First-principles data

- Pb3SeO4I2 in Amm2, No. 38: DFT-LDA (remark: doubtful: it includes the strain energy of another functional's geometry) enthalpy of formation -1.2 eV per atom
- L21 Co2FeSn: RPA@PBEsol (remark: doubtful: it includes the strain energy of another functional's geometry) enthalpy of formation -0.1 eV per atom
- FrRb2TaO4 (francium rubidium tantalum oxide) in I-42m, No. 121: r²SCAN enthalpy of formation -2.4 eV per atom
- Fe2Bi2O7 (iron bismuth oxide) in C2/m, No. 12: GGA-PBEsol enthalpy of formation -1.0 eV per atom
- V2CAl in R-3m: r²SCAN+SOC enthalpy of formation -0.5 eV per atom [expt.: V2CAl (P63/mmc): formation enthalpy = -188.3 kJ/mol, or -0.4879 eV/atom (298 K, from measured equilibrium temperature)]
- Zr2Pt2GaAl in P-6m2: MACE-MPA-0 (machine-learned potential) enthalpy of formation -1.0 eV per atom
- Zr2RuVN4 (zirconium ruthenium vanadium nitride) in P3m1, No. 156: HSE (remark: doubtful: it includes the strain energy of another functional's geometry) enthalpy of formation -0.8 eV per atom
- intermetallic Ti4CoIrAl4 in P-1, No. 2: r²SCAN enthalpy of formation -0.5 eV per atom
- InGa4SbP4 in Cm, No. 8: PET-MAD-S 1.6+D3(BJ) (machine-learned potential) enthalpy of formation -0.4 eV per atom
- InBiS2 (indium bismuth sulfide) in P2/c, No. 13: PET-OMat-S (machine-learned potential) enthalpy of formation -0.4 eV per atom
- MnP-type ZrTe in Pnma, No. 62: r²SCAN+SOC enthalpy of formation -1.0 eV per atom
- Na2MgSiSe4 in I-42m: r²SCAN+D4 enthalpy of formation -1.1 eV per atom